DFT results

GGA-PBEsol run on LiLa₂CuO₂S₂ (P4̄m2), +1.6% biaxial strain in the (100) plane, other dimensions held finished: static dielectric constant κ = 21.8
GGA-PBEsol run on CaWO4 (I41/a), -1% uniaxial strain along [001] finished: static dielectric constant κ = 11.6; vs experimental value: unstrained CaWO4 (I41/a): static permittivity 10.7 (powder, microwave permittivity measurement)
GGA-PBEsol run on Mg₂SiO₄ (magnesium orthosilicate) (I4̄2d), at 3 GPa finished: static dielectric constant κ = 8.7; vs experimental value: Mg2SiO4 (forsterite, Pnma) at ambient pressure: static permittivity 6.2 (298 K)
GGA-PBEsol run on BaSr₂ZnSi₂O₈ (P3̄m1), -0.75% biaxial strain in the (11-20) plane finished: static dielectric constant κ = 21.1
GGA-PBEsol run on Zn4SnSiO8 (I-4) finished: static dielectric constant κ = 12.7
GGA-PBEsol run on Cs₂NaRhCl₆ (P3̄m1) finished: static dielectric constant κ = 5.9
GGA-PBEsol run on MgZnSSe (R3m), -1.5% biaxial strain in the (10-10) plane finished: static dielectric constant κ = 8.4
GGA-PBEsol run on NaAg2ScCl6 (R-3), -2% uniaxial strain along [1-100] finished: static dielectric constant κ = 9.9
GGA-PBEsol run on SiC2N4 (Pn-3m), at 3 GPa finished: static dielectric constant κ = 4.7
LDA run on Cs₂PdH₆ (Fm3̄m) finished: static dielectric constant κ = 5.7
GGA-PBEsol run on TiSi₂C₃ (P3m1) (remark: doubtful) finished: static dielectric constant κ = 16.9
GGA-PBEsol run on Sr₂GeO₄ (strontium orthogermanate) (Ama2) finished: static dielectric constant κ = 13.5
r²SCAN run on RbCsMgBrCl₃ (I4mm) finished: static dielectric constant κ = 6.4
LDA run on sphalerite zinc selenide (remark: doubtful) finished: static dielectric constant κ = 10.1; vs experimental value: static permittivity 9.1 (unclamped)
GGA-PBEsol run on SrPbF₆ (strontium hexafluoroplumbate) (R3̄) finished: static dielectric constant κ = 5.3
GGA-PBEsol run on NaLaSSe (R3m) finished: static dielectric constant κ = 14.4
GGA-PBEsol run on LaTiTaO₆ (P3̄1c), -0.5% biaxial strain in the (0001) plane finished: static dielectric constant κ = 32.9; vs experimental value: unstrained LaTiTaO6 (phase not stated): static permittivity 24.4 (ceramic, microwave frequency)
GGA-PBEsol run on SrAc₂S₂H₄ (I4/mmm) finished: static dielectric constant κ = 13.6
GGA-PBEsol run on LiAgSc2S4 (I-4) finished: static dielectric constant κ = 8.7
r²SCAN+D3(BJ) run on BaCaBiSbO₆ (R3) finished: static dielectric constant κ = 22.7
GGA-PBEsol run on LiAl₂NbO₆ (R3) finished: static dielectric constant κ = 15.3
GGA-PBEsol run on KRbZnSe₂ (Ima2) finished: static dielectric constant κ = 8.8
GGA-PBEsol run on CdMg₃S₃Se (Pmm2) finished: static dielectric constant κ = 7.4
r²SCAN run on NaInO₂ (sodium indate) (R3̄m) finished: static dielectric constant κ = 9.7
r²SCAN run on LaWN₃ (lanthanum tungsten nitride) (P2₁/m), on the lattice of YWN3 finished: static dielectric constant κ = 22.3
r²SCAN run on Cs₂Te (cesium telluride) (Pnma) finished: static dielectric constant κ = 8.5
r²SCAN+D3(BJ) run on CsHO (Cmc2₁), -3% biaxial strain in the (001) plane finished: static dielectric constant κ = 10.4
GGA-PBEsol run on MgZn₄Se₅ (I4̄m2) finished: static dielectric constant κ = 9.7
GGA-PBEsol run on YInN₂ (I4₁/amd) (remark: doubtful: two programs disagree under PBEsol) finished: static dielectric constant κ = 49.1
GGA-PBEsol run on SiS₂ (silicon disulfide) (P3₂21), at 1.5 GPa finished: static dielectric constant κ = 9.5
r²SCAN run on Mg₂PN₃ (Cmc2₁), +1% uniaxial strain along [001], other dimensions held finished: static dielectric constant κ = 9.3
GGA-PBEsol run on CsScS₂ (R3̄m) finished: static dielectric constant κ = 15.4